- zinc blende SiC, +1.8% shear strain between [001] and [110]: PET-OMAD-S (machine-learned potential) mean lattice thermal conductivity at 300 K 473.0 W/(m K), mean lattice thermal conductivity at 300 K with a single isotope of each element 551.3 W/(m K) [lab value: unstrained SiC (β (3C), F-43m): thermal conductivity = 490 W/(m K) (single crystal, 300 K)]
- α-quartz SiO2 (space group P3_121): PET-OMAD-S (machine-learned potential) mean lattice thermal conductivity at 300 K 5.705 W/(m K), lattice thermal conductivity across the c axis at 300 K 4.289 W/(m K), lattice thermal conductivity along the c axis at 300 K 8.536 W/(m K), mean lattice thermal conductivity at 300 K with a single isotope of each element 5.716 W/(m K) [lab value: thermal conductivity = 7.6 W/(m K) (low-quartz, 298 K, average over crystal directions), thermal conductivity = 6.19 W/(m K) (quartz, in the basal plane, 323 K), thermal conductivity = 12.1 W/(m K) (quartz, single crystal, along c, 298 K)]
- ordered Si0.5Ge0.5O2 (space group Cmmm): PET-OMat-S (machine-learned potential) mean lattice thermal conductivity at 300 K 42.29 W/(m K), mean lattice thermal conductivity at 300 K with a single isotope of each element 43.98 W/(m K)
- zinc blende BeSe (space group F-43m): GGA-PBEsol mean lattice thermal conductivity at 300 K 108.5 W/(m K), mean lattice thermal conductivity at 300 K with a single isotope of each element 263.9 W/(m K)
- Ca2AsI (space group R-3m): PET-OMAD-S (machine-learned potential) mean lattice thermal conductivity at 300 K 1.777 W/(m K), lattice thermal conductivity across the c axis at 300 K 2.066 W/(m K), lattice thermal conductivity along the c axis at 300 K 1.201 W/(m K), mean lattice thermal conductivity at 300 K with a single isotope of each element 1.785 W/(m K)
- Sc2GaN3 (space group P-3m1): PET-OMat-S+D3(BJ) (machine-learned potential) mean lattice thermal conductivity at 300 K 11.01 W/(m K), lattice thermal conductivity across the c axis at 300 K 12.07 W/(m K), lattice thermal conductivity along the c axis at 300 K 8.887 W/(m K), mean lattice thermal conductivity at 300 K with a single isotope of each element 11.08 W/(m K)
- InP, at 2 GPa: PET-MAD-S 1.6 (machine-learned potential) mean lattice thermal conductivity at 300 K 67.78 W/(m K), mean lattice thermal conductivity at 300 K with a single isotope of each element 68.51 W/(m K) [lab value: InP (zincblende, F-43m) at ambient pressure: thermal conductivity = 0.7 W/(cm K) (300 K)]
- cubic BaF2 (space group Fm-3m): PET-MAD-S 1.6+D3(BJ) (machine-learned potential) mean lattice thermal conductivity at 300 K 9.347 W/(m K), mean lattice thermal conductivity at 300 K with a single isotope of each element 9.375 W/(m K) [lab value: thermal conductivity = 11.7 W/(m K)]
- half-Heusler TiNiSi, +2.4% uniaxial strain along [001]: PET-OMat-S (machine-learned potential) mean lattice thermal conductivity at 300 K 28.51 W/(m K), lattice thermal conductivity across the c axis at 300 K 29.23 W/(m K), lattice thermal conductivity along the c axis at 300 K 27.07 W/(m K), mean lattice thermal conductivity at 300 K with a single isotope of each element 32.38 W/(m K)
- InAl2P3 (space group Imm2): PET-OMAD-S+D3(BJ) (machine-learned potential) mean lattice thermal conductivity at 300 K 26.66 W/(m K), mean lattice thermal conductivity at 300 K with a single isotope of each element 26.71 W/(m K)
- anatase (TiO2), +3% biaxial strain in the (110) plane: PET-MAD-S 1.6 (machine-learned potential) mean lattice thermal conductivity at 300 K 6.768 W/(m K), lattice thermal conductivity across the c axis at 300 K 8.246 W/(m K), lattice thermal conductivity along the c axis at 300 K 3.810 W/(m K), mean lattice thermal conductivity at 300 K with a single isotope of each element 6.781 W/(m K) [lab value: TiO2 (I41/amd): thermal conductivity = 13.9 W/(m K) (film, 345 nm, in the basal plane, 295 K, beam-offset time-domain thermoreflectance), thermal conductivity = 4.3 W/(m K) (film, 345 nm, along c, 295 K, time-domain thermoreflectance); TiO2 (anatase, I41/amd): thermal conductivity = 5.7 W/(m K) (300 nm polycrystalline sputtered film, through-thickness, electrical conductivity below 3 S/m, pulsed light heating thermoreflectance)]
- T2-MgAl2C2: PET-OMat-S (machine-learned potential) mean lattice thermal conductivity at 300 K 17.59 W/(m K), lattice thermal conductivity across the c axis at 300 K 19.27 W/(m K), lattice thermal conductivity along the c axis at 300 K 14.24 W/(m K), mean lattice thermal conductivity at 300 K with a single isotope of each element 18.10 W/(m K)
- c-BN, -2.4% uniaxial strain along [110]: PET-OMat-S (machine-learned potential) mean lattice thermal conductivity at 300 K 833.2 W/(m K), mean lattice thermal conductivity at 300 K with a single isotope of each element 1715 W/(m K) [lab value: unstrained BN (zincblende, F-43m): thermal conductivity = 7.4 W/(cm K), or 740 W/(m K)]
- cubic diamond (C), +0.8% biaxial strain in the (001) plane: PET-OMAD-S (machine-learned potential) mean lattice thermal conductivity at 300 K 1925 W/(m K), lattice thermal conductivity across the c axis at 300 K 1930 W/(m K), lattice thermal conductivity along the c axis at 300 K 1913 W/(m K), mean lattice thermal conductivity at 300 K with a single isotope of each element 2593 W/(m K) [lab value: unstrained C (Fd-3m): thermal conductivity = 2200 W/(m K) (300 K); unstrained C (diamond, Fd-3m): thermal conductivity = 2000 W/(m K) (type I), thermal conductivity = 19.5 W/(cm K) (polycrystal, 298 K, CVD, 0.5 mm thick, 30 um grains, steady-state heat flow)]
- ordered LiZnAs0.5P0.5 (space group P-4m2), 2 + 2 superlattice: GGA-PBEsol mean lattice thermal conductivity at 300 K 5.683 W/(m K), lattice thermal conductivity across the c axis at 300 K 5.905 W/(m K), lattice thermal conductivity along the c axis at 300 K 5.238 W/(m K), mean lattice thermal conductivity at 300 K with a single isotope of each element 5.758 W/(m K)
- ordered InP0.75As0.25 (space group P-4m2): PET-MAD-S 1.6 (machine-learned potential) mean lattice thermal conductivity at 300 K 36.21 W/(m K), lattice thermal conductivity across the c axis at 300 K 38.42 W/(m K), lattice thermal conductivity along the c axis at 300 K 31.78 W/(m K), mean lattice thermal conductivity at 300 K with a single isotope of each element 36.32 W/(m K)